Experimentally, VO2 (P21/c) has a work function of 4.81 eV. According to LDA, a (100) slab of rutile VO2 (t_film = 11.4 Å) (remark: doubtful) has a vacuum work function of 6.09 eV. According to PBEsol, a (001) slab of SnBi in Cmce (t_film = 9.7 Å) has a vacuum work function of 4.07 eV. When the (111) surface of Pd (Fm-3m) is measured, the work function is 5.55 eV ((111) face). According to optB88-vdW, the (111) surface of Pd in Fm-3m (11.4 Å film) has a vacuum work function of 5.54 eV. According to rVV10, a 2D form of HfSnSe2Te2 in P2/m (1-layer slab) has a vacuum work function of 5.63 eV. At the PBEsol level, the (100) surface of Sc3Al2N5 in C2/m (4.4 Å film) shows a vacuum work function of 3.37 eV. At the AM05 level, a (110) slab of Li2AuGa in F-43m (t_film = 6.5 Å) shows a vacuum work function of 3.43 eV. According to PBE, a (11-20) slab of InCu2Sb in P-6m2 (t_film = 6.3 Å) has a vacuum work function of 4.51 eV. According to PBE, a (100) slab of NbPSe in Immm (t_film = 8.6 Å) has a vacuum work function of 4.97 eV.